First-principles data

- monoclinic Al2SiO2N2 (P2_1/m): HSE06 calculated energy gap 5.01 eV [measured: Al2SiO2N2 (beta-sialon, P63/m): band gap = 5.0 eV (ceramic)]
- rhombohedral AgYS2 (R-3m): GGA-PBE crystallographic density D_x 3.97 g/cc, decomposition energy ΔE_d (compound minus competing phases) 12 meV/atom, E_coh 4.55 eV atom⁻¹
- rhombohedral La3SbSe3 (R3c): HSE06 calculated energy gap 1.01 eV
- Ta5Al3C (P63/mcm): GGA-PBE E_form -0.35 eV atom⁻¹
- tetragonal Cs2BaGe4 (I4/mcm): r²SCAN+rVV10 atomic volume 37.3 Å³/atom
- Y2Pt2In (P4/mbm): GGA-PBE atomic volume 22.4 Å³/atom
- triclinic CuMgMn3Ti3O12 (P1): r²SCAN (remark: the magnetic order is undecided) net spin moment 0.30 μB/atom
- Cr5O6 (Cmmm): r²SCAN+U E_form -1.99 eV atom⁻¹
- hexagonal Mn3FeGaS6 (P6_3), transition: Néel: r²SCAN linear response paramagnetic Curie temperature θ_p from linear-response theory -1059 K
- cubic europium hexaboride (EuB6) (Pm-3m): GGA-PBE shear modulus of elasticity 105.4 GPa, modulus of elasticity 257 GPa
- Rb2AgTmCl6 (Fm-3m): HSE06 (remark: 4f levels left out) calculated energy gap 5.16 eV
- tetragonal LiAlSiO4 (I-4): HSE06 calculated min. direct gap 7.47 eV
- Na3MoCl6 (P-31c): r²SCAN+rVV10 atomic volume 24.2 Å³/atom [measured: volume = 25.05 Å³/atom (293 K, diffraction)]
- rhombohedral RbKO (R-3m): vdW-DF3-opt2 calculated min. direct gap 1.11 eV
- RbFeCl4 (I-42m): r²SCAN+rVV10 E_form -1.60 eV atom⁻¹
- tetragonal LaLuCo4B4 (P4/mmm): r²SCAN crystallographic density D_x 8.15 g/cc, E_coh 5.68 eV atom⁻¹, total density of states (TDOS) at E_F 0.326 per eV per atom
- monoclinic CrVO3(OH) (Pm): r²SCAN+U+rVV10 crystallographic density D_x 4.52 g/cc, decomposition energy ΔE_d (compound minus competing phases) 18 meV/atom
- monoclinic Fe2OCl4 (C2/c): r²SCAN+U+rVV10 E_form -1.11 eV atom⁻¹
- trigonal Si2CNF (P3m1): r²SCAN+rVV10 crystallographic density D_x 3.05 g/cc, decomposition energy ΔE_d (compound minus competing phases) 130 meV/atom, E_coh 5.93 eV atom⁻¹
- cubic FeBe3 (Pm-3m): r²SCAN energy change from FM to the most stable non-FM ordering 184 meV per magnetic atom
- tetragonal NpPt2GeSi (P4/nmm): r²SCAN crystallographic density D_x 13.29 g/cc, decomposition energy ΔE_d (compound minus competing phases) 27 meV/atom, E_coh 5.77 eV atom⁻¹, total density of states (TDOS) at E_F 0.50 per eV per atom
- orthorhombic CsSc2Se6 (Immm): r²SCAN E_form -1.28 eV atom⁻¹
- tetragonal ordered Rb1.5Li0.5O (P4_2/mnm): HSE06 calculated energy gap 2.63 eV
- orthorhombic LiSc2AlSn2 (Immm): r²SCAN crystallographic density D_x 4.74 g/cc, E_coh 3.83 eV atom⁻¹, total density of states (TDOS) at E_F 0.36 per eV per atom